DFT results

Calculations on YAu2P2 (space group I41/amd, no. 141) with the learned potential PET-MAD, at its own relaxed structure and not DFT's yield an equilibrium volume predicted by a machine-learned interatomic potential of 20.78 Å3/atom, a MLIP formation energy (MLIP-relaxed structures) of -0.598 eV per atom and a machine-learned force field energy above the hull of competing phases at MLFF-optimised geometries of 221 meV/atom.
Calculations on Pd3Si (space group Pm-3m, no. 221) with the learned potential PET-MAD, at its own relaxed structure and not DFT's yield an equilibrium volume predicted by a machine-learned interatomic potential of 14.14 Å3/atom, a MLIP formation energy (MLIP-relaxed structures) of -0.410 eV per atom and a machine-learned force field energy above the hull of competing phases at MLFF-optimised geometries of 199 meV/atom. Experimentally, Pd3Si (Pnma) has a formation enthalpy of -252.3 kJ/mol.
With the learned potential PET-MAD, at its own relaxed structure and not DFT's, we obtain for Ba3MoN4 (space group P-43m, no. 215) an equilibrium volume predicted by a machine-learned interatomic potential of 22.14 Å3/atom, a MLIP formation energy (MLIP-relaxed structures) of -0.850 eV per atom and a machine-learned force field energy above the hull of competing phases at MLFF-optimised geometries of 243 meV/atom.
Calculations on InNb2O6 (space group Pbcn, no. 60) with the learned potential PET-MAD, at its own relaxed structure and not DFT's yield an equilibrium volume predicted by a machine-learned interatomic potential of 12.01 Å3/atom, a MLIP formation energy (MLIP-relaxed structures) of -2.553 eV per atom and a machine-learned force field energy above the hull of competing phases at MLFF-optimised geometries of 60 meV/atom.
Calculations on FeAl (space group R-3m) with the learned potential PET-OMATPES, at its own relaxed structure and not DFT's yield an equilibrium volume predicted by a machine-learned interatomic potential of 12.61 Å3/atom, a MLIP formation energy (MLIP-relaxed structures) of -0.211 eV per atom and a machine-learned force field energy above the hull of competing phases at MLFF-optimised geometries of 35 meV/atom. Experiment gives FeAl (Pm-3m) a volume of 12.32 Å³/atom (diffraction). Experiment gives FeAl (B2, Pm-3m) a formation enthalpy of -50 kJ/mol.
With the learned potential PET-MAD, at its own relaxed structure and not DFT's, we obtain for GaNbO2 (space group C2/m) an equilibrium volume predicted by a machine-learned interatomic potential of 14.67 Å3/atom, a MLIP formation energy (MLIP-relaxed structures) of -1.909 eV per atom and a machine-learned force field energy above the hull of competing phases at MLFF-optimised geometries of 189 meV/atom.
Calculations on ScWP2 (space group P4/nmm, no. 129) with the learned potential PET-MAD, at its own relaxed structure and not DFT's yield an equilibrium volume predicted by a machine-learned interatomic potential of 20.28 Å3/atom, a MLIP formation energy (MLIP-relaxed structures) of -0.698 eV per atom and a machine-learned force field energy above the hull of competing phases at MLFF-optimised geometries of 357 meV/atom.
With the learned potential PET-MAD, at its own relaxed structure and not DFT's, we obtain for Ag3CuPO4 (space group P21/c, no. 14) an equilibrium volume predicted by a machine-learned interatomic potential of 13.45 Å3/atom, a MLIP formation energy (MLIP-relaxed structures) of -1.090 eV per atom and a machine-learned force field energy above the hull of competing phases at MLFF-optimised geometries of 37 meV/atom.
Calculations on La3Co (space group I4/mmm, no. 139) with the learned potential PET-OMATPES, at its own relaxed structure and not DFT's yield an equilibrium volume predicted by a machine-learned interatomic potential of 31.79 Å3/atom, a MLIP formation energy (MLIP-relaxed structures) of 0.037 eV per atom and a machine-learned force field energy above the hull of competing phases at MLFF-optimised geometries of 106 meV/atom.
Calculations on Ba2NiAs2 (space group P21/m, no. 11) with the learned potential PET-OMATPES, at its own relaxed structure and not DFT's yield an equilibrium volume predicted by a machine-learned interatomic potential of 30.47 Å3/atom, a MLIP formation energy (MLIP-relaxed structures) of -0.942 eV per atom and a machine-learned force field energy above the hull of competing phases at MLFF-optimised geometries of 171 meV/atom.
With the learned potential PET-MAD, at its own relaxed structure and not DFT's, we obtain for Sc2Te3 (space group Immm, no. 71) an equilibrium volume predicted by a machine-learned interatomic potential of 30.67 Å3/atom, a MLIP formation energy (MLIP-relaxed structures) of -1.418 eV per atom and a machine-learned force field energy above the hull of competing phases at MLFF-optimised geometries of 42 meV/atom. In the lab, Sc2Te3 (Fddd) shows a volume of 29.41 Å³/atom (298 K, diffraction).
Calculations on Ba2Y2S5 (space group Pnma, no. 62) with the learned potential PET-MAD, at its own relaxed structure and not DFT's yield an equilibrium volume predicted by a machine-learned interatomic potential of 28.28 Å3/atom, a MLIP formation energy (MLIP-relaxed structures) of -2.315 eV per atom and a machine-learned force field energy above the hull of competing phases at MLFF-optimised geometries of 184 meV/atom.
With the learned potential PET-MAD, at its own relaxed structure and not DFT's, we obtain for YSi2N3 (space group P4bm, no. 100) an equilibrium volume predicted by a machine-learned interatomic potential of 12.76 Å3/atom, a MLIP formation energy (MLIP-relaxed structures) of -1.265 eV per atom and a machine-learned force field energy above the hull of competing phases at MLFF-optimised geometries of 185 meV/atom.
With the learned potential PET-MAD, at its own relaxed structure and not DFT's, we obtain for RuOI2 (space group Immm, no. 71) an equilibrium volume predicted by a machine-learned interatomic potential of 25.49 Å3/atom, a MLIP formation energy (MLIP-relaxed structures) of -0.471 eV per atom and a machine-learned force field energy above the hull of competing phases at MLFF-optimised geometries of 43 meV/atom.
Calculations on YMoN2 (space group Pnma, no. 62) with the learned potential PET-MAD, at its own relaxed structure and not DFT's yield an equilibrium volume predicted by a machine-learned interatomic potential of 12.13 Å3/atom, a MLIP formation energy (MLIP-relaxed structures) of -1.293 eV per atom and a machine-learned force field energy above the hull of competing phases at MLFF-optimised geometries of -39 meV/atom.
Calculations on Y3C4 (space group P-1, no. 2) with the learned potential PET-MAD, at its own relaxed structure and not DFT's yield an equilibrium volume predicted by a machine-learned interatomic potential of 15.04 Å3/atom, a MLIP formation energy (MLIP-relaxed structures) of -0.473 eV per atom and a machine-learned force field energy above the hull of competing phases at MLFF-optimised geometries of 18 meV/atom.
Calculations on V3Sb4 (space group C2/m, no. 12) with the learned potential PET-OMATPES, at its own relaxed structure and not DFT's yield an equilibrium volume predicted by a machine-learned interatomic potential of 21.35 Å3/atom, a MLIP formation energy (MLIP-relaxed structures) of -0.183 eV per atom and a machine-learned force field energy above the hull of competing phases at MLFF-optimised geometries of -1 meV/atom.
With the learned potential PET-MAD, at its own relaxed structure and not DFT's, we obtain for BaSrCu2S3 (space group Pnma, no. 62) an equilibrium volume predicted by a machine-learned interatomic potential of 22.77 Å3/atom, a MLIP formation energy (MLIP-relaxed structures) of -1.422 eV per atom and a machine-learned force field energy above the hull of competing phases at MLFF-optimised geometries of 101 meV/atom.
With the learned potential PET-MAD, at its own relaxed structure and not DFT's, we obtain for RhZn3 (space group Fm-3m, no. 225) an equilibrium volume predicted by a machine-learned interatomic potential of 13.50 Å3/atom, a MLIP formation energy (MLIP-relaxed structures) of -0.309 eV per atom and a machine-learned force field energy above the hull of competing phases at MLFF-optimised geometries of 91 meV/atom.
Calculations on Cu2Ni2O5 (space group P21212, no. 18) with the learned potential PET-OMATPES, at its own relaxed structure and not DFT's yield an equilibrium volume predicted by a machine-learned interatomic potential of 9.61 Å3/atom, a MLIP formation energy (MLIP-relaxed structures) of -0.879 eV per atom and a machine-learned force field energy above the hull of competing phases at MLFF-optimised geometries of 66 meV/atom.
With the learned potential PET-MAD, at its own relaxed structure and not DFT's, we obtain for La2GaP3 (space group Pnma, no. 62) an equilibrium volume predicted by a machine-learned interatomic potential of 23.68 Å3/atom, a MLIP formation energy (MLIP-relaxed structures) of -1.317 eV per atom and a machine-learned force field energy above the hull of competing phases at MLFF-optimised geometries of 67 meV/atom.
With the learned potential PET-MAD, at its own relaxed structure and not DFT's, we obtain for ReF4 (space group C2/m) an equilibrium volume predicted by a machine-learned interatomic potential of 15.04 Å3/atom, a MLIP formation energy (MLIP-relaxed structures) of -2.252 eV per atom and a machine-learned force field energy above the hull of competing phases at MLFF-optimised geometries of -110 meV/atom.
With the learned potential PET-MAD, at its own relaxed structure and not DFT's, we obtain for ZrGe2N4 (space group I-42d, no. 122) an equilibrium volume predicted by a machine-learned interatomic potential of 11.68 Å3/atom, a MLIP formation energy (MLIP-relaxed structures) of -0.582 eV per atom and a machine-learned force field energy above the hull of competing phases at MLFF-optimised geometries of 130 meV/atom.
Calculations on LaO2 (space group C2/m, no. 12) with the learned potential PET-MAD, at its own relaxed structure and not DFT's yield an equilibrium volume predicted by a machine-learned interatomic potential of 14.94 Å3/atom, a MLIP formation energy (MLIP-relaxed structures) of -3.113 eV per atom and a machine-learned force field energy above the hull of competing phases at MLFF-optimised geometries of 52 meV/atom.